1. PbSb2Te4 (R-3m), temperature: 600, bands: hse06, carriers: holes, doping: 19: AMSET without the carriers' screening of phonons (r2SCAN's bands fitted to HSE06's, without spin-orbit coupling) share of polar phonons in the pure crystal's scattering of holes at 600 K 88 %, rate at which polar phonons scatter holes in the pure crystal at 600 K 67.1 per ps, Seebeck coefficient with 10¹⁹ holes per cm³ at 600 K by AMSET 253 μV/K
2. calcium cadmium oxide CaCdO2 (P4/mmm): HSE06 hybrid DFT complexity factor of the holes in HSE06 5.5, hole mass in HSE06, in the lightest direction 0.42 mₑ, hole mass in HSE06, in the heaviest direction 1.60 mₑ, least vertical distance from the holes' band to the next, near its edge, in HSE06 0.19 eV, assured complexity factor of the holes in HSE06 3.9, assured density-of-states mass of the holes in HSE06 2.03 mₑ
3. Cr5Se6S2 (C2/m): r2SCAN meta-GGA bulk modulus 58 GPa
4. MgCdSe2 (I-42d): r2SCAN+rVV10 formation energy -1.1 eV/atom
5. Hf2ZrN (P63/mmc): r2SCAN meta-GGA density 10.96 g/cm³, energy above competing phases 88 meV/atom, cohesive energy 6.76 eV/atom, states at Fermi level 0.83 per eV per atom
6. LiNiZn3 intermetallic (Cmcm): r2SCAN meta-GGA volume 13 Å³/atom
7. pyrochlore Cd2Sb2O7, (211) face: r2SCAN meta-GGA work function 7.0 eV
8. GeSiS3 (P21/c): r2SCAN meta-GGA electronic permittivity by r2SCAN 5.85
9. gurimite (Ba3V2O8): r2SCANh computed least direct gap 5.31 eV, density 5.19 g/cm³, energy above competing phases -143 meV/atom; vs measured: optical gap 3.57 eV (powder, diffuse reflectance edge), density 5.14 g/cm³ (hexagonal, 298 K)
10. zirconium tin oxide Zr3SnO8 (P-43m): r2SCAN+rVV10 largest acousto-optic figure of merit for longitudinal sound 0.36 10⁻¹⁵ s³/kg, largest Brillouin figure n⁷p²/ρv 36.0 10⁻⁹ m² s/kg, change of the mean refractive index with pressure -1.00 10⁻³ per GPa, largest stress-optic coefficient 8.72 per TPa
11. HgGe(PO4)2 (C2/m), (001) face: r2SCAN meta-GGA surface energy 0.7 J/m2
12. NdNiBr (P-3m1): HSE06 hybrid DFT (remark: 4f levels left out) computed least direct gap 0.45 eV
13. sodium iron oxide Na17Fe5O16 (Cm), gap: HSE06, wavelength: 248, period: 100, width: 30, height: 150: Meep, on r2SCAN+U with the gap of HSE06 wire-grid extinction ratio at 248 nm 8.9 dB, wire-grid transmittance at 248 nm 70 %
14. barium chromium oxide BaCr2O6 (Cmcm): r2SCANh computed least direct gap 3.04 eV, computed band gap with spin-orbit coupling 2.98 eV, density 4.36 g/cm³, energy above competing phases 70 meV/atom
15. scandium gallium telluride ScGa2Te4 (R-3m): Ziman's formula (on r2SCAN's electron-phonon coupling, with PBEsol's spin-orbit correction) rise of the phonon-limited resistivity with temperature at 300 K in r2SCAN, with any correction for spin-orbit coupling 0.344 % per K
16. HgGa4As4S (R3m): r2SCAN+rVV10 bulk modulus 72 GPa